DFT results

Formula & Space group & Theory & Result & measured \\
\hline
tetragonal Li2BaGeS4 & I-42m, tetragonal & DFT (r2SCAN) & depth of absorption at 30.4 nm by TDDFT 123.9 nm; depth of absorption at 58.4 nm by TDDFT 13.4 nm; reflectance at 30.4 nm by TDDFT 0.25 %; reflectance at 58.4 nm by TDDFT 8.8 %; depth of absorption at 30.4 nm over that at 58.4 nm 9.2 & - \\
trigonal Hg2InNbF6 & P-31m, trigonal & r²SCAN+rVV10, for the best-conducting or the mean polarisation & energy of the lowest plasmon for the best-conducting or the mean polarisation 4.58 eV & - \\
tetragonal CsHg2Cl5 & I4/mcm, tetragonal & DFT (r2SCAN) & electronic permittivity by r2SCAN 3.01 & - \\
cubic Zr3Bi & Pm-3n, cubic & isotropic Eliashberg theory in PBEsol & superconducting temperature by isotropic Eliashberg theory 12.1 K & superconducting temperature 3.4 K (A15, synthesised at high pressure) \\
GaSeCl & P21/m & r²SCAN+D4 & volume 26.2 Å³ per atom & - \\
orthorhombic BaAlF5 & P212121, orthorhombic & DFT (r2SCAN) & volume 13.4 Å³ per atom & volume 13.55 Å³/atom (diffraction) \\
monoclinic Sr8Al12O21Te2 & Pm, monoclinic & r²SCAN with independent particles and HSE06's gap, at 589 nm & birefringence at 589 nm, if that lies below the direct gap 0.062; refractive index at 589 nm, if that lies below the direct gap 1.88 & - \\
orthorhombic RbKCoH5 & Pmmm, orthorhombic & DFT (r2SCAN) & highest vibration at Γ, without the longitudinal shift 1780 cm⁻¹; frequency of the strongest infrared line 862 cm⁻¹; share of the strongest infrared line in the strength of all 34 %; strength of the strongest infrared line 4239 km/mol per formula unit; strength per volume of all the infrared lines 103.82 km/mol per Å³ & - \\